Computed values

Ga3AlAs3Sb (Cm, #8) | r2SCAN | enthalpy of formation: -0.40 eV/atom
TaNb6Ru7 (C2/m) | PBEsol | enthalpy of formation: -0.28 eV/atom
WNb3(0001) (R-3m, #166), 4.6 Å thin film | HISS (remark: doubtful: it includes the strain energy of another functional's geometry) | surface energy: 3.01 J m⁻²
CaO2 (calcium peroxide) (Pna21, #33), (100) surface plane, 14.0 Å thin film | SCAN | ionization energy: 4.30 eV
Sc5RbSe8 (C2/m, #12) | r2SCAN | mh* (harmonic average over directions): 0.377 m0
SnAgFrCl5F (P1, #1) | PBEsol (remark: doubtful: two programs disagree under PBEsol) | computed electronic band gap: 1.85 eV
Zr3HfSe8 (R-3m, #166) | rVV10 (remark: doubtful: the gap is so narrow that the bands may be inverted) | electron band mass: 0.39 m0
IrFeHf2 (P4/mmm, #123), Zn replacing Fe (Zn_Fe), site fraction 1/8 | r2SCAN | density of electronic states g(E) within roughly 0.4 eV on either side of the Fermi level: 0.553 states/eV per atom | near-EF spin polarization: 20.63 % | total magnetic moment per cell: 6.57 μ_B | maximum local spin moment: 1.757 μ_B
Mg5STe4 (Imm2, #44) | PBEsol | electron band mass: 0.20 m0
InScYN3 (C2, #5), Pb replacing In (Pb_In) (site 1 of 2), site fraction 1/6 | r2SCAN | total magnetic moment per cell: 1 μ_B | maximum local spin moment: 0.173 μ_B
In3GaP4 (I-42m), (100) surface, 8.7 Å film | HSE06 | computed Eg^dir: 1.631 eV [observed: In0.75Ga0.25P (P63mc): band gap = 1.6 eV (nanostructure, 10 K, photoluminescence assigned to band-to-band emission)]
Bi3Sn2Au4 (C2/m, #12) | r2SCAN | enthalpy of formation: -0.02 eV/atom
Pt2IrB2(001) (C2/m, #12), 10.8 Å thin film | PBEsol | work function: 4.99 eV
Au2SrBaAs2 (I-4m2, #119) | HSE06 | density of electronic states g(E) within roughly 0.4 eV on either side of the Fermi level: 0.117 states/eV per atom
Cu3SbTe4 (Pmn21, #31) | r2SCAN | enthalpy of formation: -0.08 eV/atom
CuHfSc(110) (I4mm, #107), 11.1 Å thin film | r²SCAN+SOC (remark: doubtful: it includes the strain energy of another functional's geometry) | surface energy: 1.46 J m⁻²
GaCoZr (P-62m, #189) | WC | density of electronic states g(E) within roughly 0.4 eV on either side of the Fermi level: 0.704 states/eV per atom
ZnCd3Mg2Te6 (Cm, #8), neutral Mg vacancy (V_Mg) (site 2 of 2), 36-atom supercell, referenced to the pure elements | MACE-MPA-0 (machine-learned potential) | E_f: 2.12 eV
thortveitite-type indium disilicate, Li replacing Si (Li_Si), site fraction 1/6 | r2SCAN | computed maximum gap around the Fermi energy: 1.979 eV | computed HOMO-LUMO gap: 0.461 eV
Na2MnP2O7 (sodium manganese pyrophosphate) (P-1, #2), Ag replacing Na (Ag_Na) (5-fold site), site fraction 1/8 | r²SCAN+rVV10 | total magnetic moment per cell: 20 μ_B | maximum local spin moment: 4.438 μ_B
Sc2InS4 (I41/amd), O substituting for S, 1 in 16 | WC (remark: doubtful: it includes the strain energy of another functional's geometry) | energy of substitution: -2.42 eV
Zn5MgSeTe5 (P3m1, #156) | PBEsol | computed maximum gap around the Fermi energy: 1.272 eV | computed HOMO-LUMO gap: 1.272 eV
Ni2Co3Ru2 (Cm, #8) | PBEsol (remark: without LO-TO splitting) | highest Γ-point phonon frequency: 263 1/cm
Nb5TaS8 (Pm, #6) | LDA | density of electronic states g(E) within roughly 0.4 eV on either side of the Fermi level: 0.442 states/eV per atom